DFT results

According to PBE+D3(BJ), zinc-blende GaP (space group F-43m) (+1.2% biaxial strain in the (001) plane) has an electron effective mass of 0.31 m0. As measured, unstrained GaP (F-43m) has an electron mass of 0.35 m_e (298 K).
According to PBE, TaSiC2 (space group P-4m2) has a minimum optical phonon frequency ω_min at the Γ point (imaginary modes negative) of 192.4 cm^-1.
At the PBEsol level, PtCu2Al (space group P-3m1) shows a V/N of 13.3 Å³ per atom.
According to PET-OMAD-S (machine-learned potential), D022 VAl3 (space group I4/mmm) has a Voigt–Reuss–Hill shear modulus of 91.05 GPa, an aggregate Young's modulus Y (VRH) of 216.1 GPa, an elastic constant C11 of 216.9 GPa, an elastic constant C12 of 92.64 GPa, an elastic constant C13 of 42.10 GPa and an elastic constant C33 of 247.5 GPa.
According to HSE06@PBE, YPS4 (space group I-4) (with the lattice vectors of InPS4) has a computed band gap of 3.27 eV.
At the PBE level, ordered Sn0.125Si0.875 (space group P-4m2) shows a computed minimum vertical band gap of 0.492 eV.
According to rSCAN, Na3As-type Na3Sb (under biaxial strain of +1% in the (0001) plane) has an electron effective mass of 0.10 m0.
At the PBE level, zincite (ZnO) (under biaxial strain of +2.25% in the (0001) plane) shows a harmonic mean of the directional hole effective masses of 0.388 m0, a strain energy of 7.790 meV/atom and a mean in-plane stress (negative in compression) of 4.432 GPa. As measured, unstrained ZnO (wurtzite, P63mc) has a hole mass of 0.59 m_e.
According to PBEsol, MoCo2Ag (space group P4/mmm) has a minimum optical phonon frequency ω_min at the Γ point (imaginary modes negative) of 78.10 cm^-1.
At the PBEsol level, wurtzite AlN (space group P63mc) (-3% uniaxial strain along [1-100]) (remark: without LO-TO splitting) shows a maximum zone-center phonon frequency (no LO-TO splitting) of 724 cm^-1. Experiment gives AlN (F-43m) a highest zone-centre phonon of 646 cm⁻¹ (film, infrared spectroscopic ellipsometry).
At the PET-OMAD-S (machine-learned potential) level, ordered YSb0.75P0.25 (space group Pm-3m) shows a speed of sound (shear waves, polycrystal) of 2.592 km s⁻¹ and a Debye temperature derived from elastic moduli of 285.6 K.
According to PBE, Lu (space group P63/mmc) has a computed band gap of 0.00 eV. As measured, it has a band gap of 0 eV (a metal, no gap).